[r2SCAN] La3AsO7 (Cmcm): As–O nearest-neighbor distance = 1.85 Å, La–O nearest-neighbor distance = 2.32 Å
[HSE06] Er2TbRb3S6 (C2/m) (remark: 4f levels left out): calculated smallest direct band-gap energy E_g,dir = 3.63 eV
[r2SCAN] AlPd2Mg3La2 (Cm): lanthanum 5d density of states at the Fermi energy per eV per lanthanum atom = 0.87, lanthanum 4f density of states at the Fermi energy per eV per lanthanum atom = 0.083, palladium 4d density of states at the Fermi energy per eV per palladium atom = 0.11, aluminum 3p density of states at the Fermi energy per eV per aluminum atom = 0.53
[r2SCAN] AlAgPd6 (P4/mmm): imaginary dielectric function ε_2 (interband only) at 0.5 eV = 73, imaginary dielectric function ε_2 (interband only) at 0.75 eV = 39, imaginary dielectric function ε_2 (interband only) at 1 eV = 28, imaginary dielectric function ε_2 (interband only) at 1.25 eV = 23, imaginary dielectric function ε_2 (interband only) at 1.5 eV = 21, imaginary dielectric function ε_2 (interband only) at 2 eV = 17
[r2SCAN] Tc2O2F3 (C2/c): Tc–O nearest-neighbor distance = 1.94 Å, Tc–F nearest-neighbor distance = 2.03 Å
[r²SCAN+U] Cu2(SeO3)2·H2O (P2_1/c): calculated energy band gap = 2.26 eV
[r²SCAN+rVV10] Mn2VSe6 (C2/m): ⟨q_Bader⟩(Mn) = 1.13 e, ⟨q_Bader⟩(V) = 1.41 e, ⟨q_Bader⟩(Se) = -0.61 e
[r2SCAN] Cu6NaSe4 (R-3m): volume = 17.7 Å^3/atom
[r²SCAN+rVV10] Ca2InAlSe5 (Cmc21): second-order elastic constant C11 = 113 GPa, second-order elastic constant C12 = 29.3 GPa, second-order elastic constant C13 = 25.0 GPa, second-order elastic constant C22 = 57.0 GPa, second-order elastic constant C23 = 42.8 GPa, second-order elastic constant C33 = 58.2 GPa
[r2SCAN] SnPdNb6 (Cmmm): reflectance at a wavelength of 450 nm = 56 %, reflectance at a wavelength of 550 nm = 61 %, reflectance at a wavelength of 633 nm = 62 %, reflectance at a wavelength of 650 nm = 62 %
[r2SCAN] Sc4SbAsSe2 (P2/m): Sc–As nearest-neighbor distance = 2.72 Å, Sc–Se nearest-neighbor distance = 2.74 Å, Sc–Sb nearest-neighbor distance = 2.84 Å
[r2SCAN] SnAg4P10 (R3m): real part of the dielectric function at 633 nm = 14, imaginary permittivity ε″ at 633 nm = 6.5
[r2SCAN] SnIrAs (P2_1/c): ⟨q_Bader⟩(Ir) = -0.76 e, ⟨q_Bader⟩(Sn) = 0.75 e, ⟨q_Bader⟩(As) = 0.01 e
[r2SCAN] ZnMg5Ca6 (Cmmm): bulk modulus = 27 GPa
[r2SCAN] InAg7Mg2Sb2 (Cmmm): CIE 1976 lightness = 81, a* = 1, color parameter b* = 1, metric chroma C*_ab = 2
[r2SCAN] In2Zr2Mg (P4/mbm): zirconium 4d density of states at the Fermi energy per eV per zirconium atom = 0.83, indium 5s density of states at the Fermi energy per eV per indium atom = 0.004, indium 5p density of states at the Fermi energy per eV per indium atom = 0.18
[r2SCAN] GaCo3La6 (P2_1/m): lanthanum 5d density of states at the Fermi energy per eV per lanthanum atom = 0.77, lanthanum 4f density of states at the Fermi energy per eV per lanthanum atom = 0.076, cobalt 3d density of states at the Fermi energy per eV per cobalt atom = 0.26, gallium 4s density of states at the Fermi energy per eV per gallium atom = 0.024, gallium 4p density of states at the Fermi energy per eV per gallium atom = 0.87
[r2SCAN] ordered YSe0.8S0.2 (I4/mmm): imaginary dielectric function ε_2 (interband only) at 3 eV = 1.2, imaginary dielectric function ε_2 (interband only) at 5 eV = 5.5
[r²SCAN+rVV10] C13H15IO4 (P1): formation energy from the elements = -0.23 eV per atom
[r2SCAN] RhSrP (P2_13): reflectance at a wavelength of 450 nm = 46 %, reflectance at a wavelength of 550 nm = 50 %, reflectance at a wavelength of 633 nm = 48 %, reflectance at a wavelength of 650 nm = 47 %
[r2SCAN] SnPtNi14 (Amm2): principal component of the electric field gradient at the tin site = 5.34 ×10²¹ V/m², quadrupole asymmetry parameter for tin = 0.76
[r2SCAN] Ni3CoHf4 (Pmm2): Ni–Ni nearest-neighbor distance = 2.60 Å, Hf–Co nearest-neighbor distance = 2.64 Å, Hf–Ni nearest-neighbor distance = 2.64 Å
[r2SCAN] Hf3Sc5As8 (R-3m): shear modulus G = 70.9 GPa, modulus of elasticity in tension = 174 GPa, Poisson ratio = 0.23, calculated density = 7.02 g/cm3, B = 106 GPa, A^U = 0.56
[HSE06] ytterbium chromite orthochromite: largest magnitude of the magnetisation integrated over one Cr-centred atomic sphere = 2.40 Bohr magnetons, largest magnitude of the magnetisation integrated over one Yb-centred atomic sphere = 0.98 Bohr magnetons; vs observed: ordered moment = 2.8 μB (orthorhombic perovskite, for Cr, neutron diffraction)
[r2SCAN] Cu6MnCm4S10 (P-1): Cu–S nearest-neighbor distance = 2.25 Å, Mn–S nearest-neighbor distance = 2.54 Å, minimum Cm–S interatomic distance = 2.81 Å
[r2SCAN] BaZn2Ga2 (P4/nmm): absorption cross section per unit volume of a small sphere in water from 400 to 700 nm = 16 μm²/μm³, absorption cross section per unit volume of a small sphere in water from 700 to 1350 nm = 6.4 μm²/μm³
[r2SCAN] Ga2Sc6ON (Fm-3m): second-order elastic constant C11 = 239 GPa, second-order elastic constant C12 = 53.0 GPa, second-order elastic constant C44 = 81.8 GPa
[r²SCAN+U] Fe4Cu3NdO12 (Im-3): volume = 10.1 Å^3/atom; vs observed: volume = 10.06 Å³/atom (100 K, diffraction)
[r2SCAN] Ca4Ga2Al (R-3m): volume = 27.8 Å^3/atom
[r2SCAN] Zn2AuCu2PtTi2 (P-4m2): CIE 1976 lightness = 75, a* = 1, color parameter b* = 8, metric chroma C*_ab = 8
[r²SCAN shifted to the HSE06 gap] EuMgC2O6 (R-3): RI (long-wavelength limit) = 1.68, ε_∞ = 2.82, refractive index at a wavelength of 589 nm = 1.71, optical anisotropy Δn in the long-wavelength limit = 0.146, birefringence at 589 nm = 0.151, Abbe number = 27
[r2SCAN] VRuCaO6 (P-31c): net magnetization = 0.00 μB/atom